Compound  Space group  Case  measured  Method  Remark  Result
CuHg₂GaSe₂S₂  P1  -  -  r2SCAN+rVV10+SOC  -  volume 23 Å³ per atom
Pt₃S  Cmcm  -  -  MACE-MPA-0 (machine-learned potential)  doubtful: it relaxed to a cell whose proportions differ from the given one's by over 8%  bulk modulus 142 GPa
HfNb2Al  P4/mmm  on the lattice of TaNb2Al  -  MS0  -  density of states within about 0.2 eV of the Fermi level 0.893 states/eV per atom; mean Fermi velocity 3.276 10⁵ m/s
Ca₃BAsO₃  P6₃/mmc  -  -  r2SCAN+D4  -  static dielectric constant 13
galena (PbS)  Fm-3m  +3% shear strain between [110] and [001]  unstrained PbS (rocksalt, Fm-3m): smallest direct gap = 0.41 eV (300 K)  GLLB-SC  -  calculated smallest direct gap 0.950 eV
V₂Re  P3̄m1  -  -  LDA  -  formation energy -0.3 eV per atom
MgCd₃Zn₃Se₇  R3m  -  -  PET-OMat-S (machine-learned potential)  -  formation energy -0.7 eV per atom
NaInTe2  I-42d  -  -  PET-OMat-S (machine-learned potential)  -  lowest optical phonon at the zone centre (negative if imaginary) 31.35 cm⁻¹
PdTe₅  P2/m  +5.4% shear strain between [100] and [010]  -  HSE  -  density of states within about 0.2 eV of the Fermi level 0.274 states/eV per atom; energy relative to the unstrained cell 6.609 meV/atom; shear stress 1.473 GPa
Nb₅V  C2/m  -  -  HSE  -  lowest optical phonon at the zone centre (negative if imaginary) 127.4 cm⁻¹
CaAg  Cmcm  -  formation enthalpy = -56 kJ/mol (by solution calorimetry)  PET-OMAD-S (machine-learned potential)  -  formation energy -0.3 eV per atom
TiAlB₄  P6/mmm  2 + 2 superlattice  -  r²SCAN  -  resistivity at 300 K 11 μΩ cm
TiTaZn₂  P4/mmm  -  -  r2SCAN+rVV10  -  formation energy -0.2 eV per atom
Pt₂PdGa  Fmmm  -  -  BLYP  doubtful: it includes the strain energy of another functional's geometry  formation energy -0.3 eV per atom
HSbS2  C2/m  +0.8% biaxial strain in the (010) plane  -  rVV10  -  volume 22 Å³ per atom
ZrTiO₄  Pmc2₁  -  -  HSE  -  volume 19 Å³ per atom
MgSiO₃  R32  -  -  GGA-PBEsol  -  mean electron effective mass 0.38 electron masses
ScZrP  P4/nmm  on the lattice of ScTiP  -  HSEsol+SOC  -  calculated band gap 0.0 eV
Mg₂ScTaO₆  R3  -  -  AM05  -  mean electronic relative permittivity 4.326; long-wavelength refractive index (mean over directions) 2.080; birefringence (extraordinary less ordinary index) -0.029
Li₄TiSnO₆  C2/m  -  -  r2SCAN+D3(BJ)-ATM  -  hole mass (harmonic mean over directions) 1.390 m_e; highest zone-centre vibration of the computed cell 699.7 cm⁻¹
PbMgS₂  R3̄m  -  -  HSE  -  formation energy -1.0 eV per atom
SnSi₂Ge  Cm  -  -  GFN1-xTB (tight binding)  -  volume 25 Å³ per atom
BaPb₂V₆O₁₈  C2  +3% shear strain between [001] and [010]  -  HSE  -  lowest optical phonon at the zone centre (negative if imaginary) 23.11 cm⁻¹
SrV₂PdO₈  P3̄  -  -  r2SCAN+D3(BJ)-ATM  -  hole mass (harmonic mean over directions) 3.135 m_e